DFT results

wurtzite aluminium nitride
functional: HSE06
calculated smallest direct gap: 5.543 eV
experiment: band gap 6.23 eV (wurtzite, direct)

NbWS4, 2D sheet
functional: r²SCAN
work function: 6.08 eV

Sc2Ge2Se2S3 (P3m1), -0.5% biaxial strain in the (0001) plane
functional: LDA
volume: 20.3 Å³ per atom

ordered WSe1.5Te0.5 (P3m1)
functional: LDA (VWN)
calculated band gap: 0.81 eV

tiemannite (mercury(II) selenide)
functional: MACE-MPA-0 (machine-learned potential)
bulk modulus: 40 GPa
experiment: bulk modulus 50 GPa

cubic strontium zirconium trioxide (Pm-3m)
functional: vdW-DF
energy relative to the Cmcm structure: 32.77 meV/atom

hexagonal indium mononitride, +2% biaxial strain in the (0001) plane
functional: HSEsol
remark: doubtful: the step to a band edge, which was taken from another method's bands, may not hold here
calculated smallest direct gap: 0.529 eV
experiment: unstrained InN (wurtzite, P63mc): band gap 0.7 eV (298 K, approximate)

CsAuO (Cmcm)
functional: MACE-MPA-0 (machine-learned potential)
remark: doubtful: it relaxed to a cell whose proportions differ from the given one's by over 8%
volume: 33.5 Å³ per atom
experiment: CsAuO (I4/mmm): volume 26.54 Å³/atom (diffraction)

dibismuth tritelluride (R-3m)
functional: PBE+D3(BJ)
lattice constant a: 4.386 Å
lattice constant c: 30.27 Å
density: 7.909 g/cm³
mean distance to the nearest neighbour: 3.104 Å
experiment: a = 4.383, c = 30.487 Å (293 K, maximum-melting composition, slightly Bi-rich), density 7.74 g/cm³ (hexagonal, 298 K)

β-BiI (C2/m), +1.5% uniaxial strain along [100]
functional: HSE06@PBE
calculated smallest direct gap: 1.267 eV
experiment: BiI (C2/m): band gap 0.14 eV (ARPES on cleaved)

Sn3Pb3Si2 (Pmm2), at 2 GPa
functional: PET-OMat-S (machine-learned potential)
volume: 32.8 Å³ per atom

anatase HfO2 (I41/amd)
functional: GGA-PBEsol
remark: doubtful
energy relative to the Pca21 structure: 17.76 meV/atom

ordered In0.25Ga0.75Sb (Pmm2), +5.4% shear strain between [001] and [100]
functional: PBE+D3
calculated band gap: 0.00 eV
experiment: unstrained In0.25Ga0.75Sb (alloy, F-43m): band gap 0.5 eV (polycrystal, 300 K, electrical and optical)

V7MnO12F4 (Amm2)
functional: PBE+U
lattice constant a: 12.19 Å
lattice constant b: 6.347 Å
lattice constant c: 7.015 Å

L10 MnGa (P4/mmm)
functional: r²SCAN
volume: 13.6 Å³ per atom

LaNdH6 (R-3m)
functional: PET-OMat-S (machine-learned potential)
elastic constant C44: 28.67 GPa